Calculated properties

Compound  Symmetry  System  Theory  Remark  Result  lab value
Na2HOCl  P21/m  -  DFT (r2SCAN)  doubtful  m_h* (harmonic average over directions) 2.242 m_e  -
K2SnHfTe2Se2  P2/m  -  DFT (LDA)  doubtful: it includes the strain energy of another functional's geometry  E_form -0.93 eV atom⁻¹  -
Y3ZnAlIn  I4/mmm, no. 139  -  DFT (r2SCAN)  -  density ρ 5.420 g/cm^3; nearest-neighbor distance averaged over all atoms 3.137 Å; lattice constant a 5.092 Å; lattice parameter c 22.40 Å; average bond length from Al to its 8 closest atoms 3.196 Å; average bond length from In to its 8 closest atoms 3.196 Å  -
RbCuSe  P-6m2  -  vdW-DF  -  E_form -0.79 eV atom⁻¹  -
Si  P-62m  -  PET-OMAD-S (machine-learned potential)  doubtful: it relaxed to a cell whose proportions differ from the given one's by over 8%  average volume per atom 14.2 Å^3/atom  Si (Fd-3m): volume 20.02 Å³/atom (298 K, diffraction)
Al3NP2  P3m1  at 20 GPa  B3PW91  -  calculated lowest direct bandgap 1.464 eV  -
Zr6WPt  I4/mmm, no. 139  under uniaxial strain of -0.8% in the [110] direction  GAM  -  calculated band-gap energy 0.00 eV  -
indium monophosphide  -  under uniaxial strain of +0.8% in the [110] direction  Vashishta (force field)  -  average volume per atom 25.3 Å^3/atom  unstrained InP (F-43m): volume 25.41 Å³/atom (diffraction)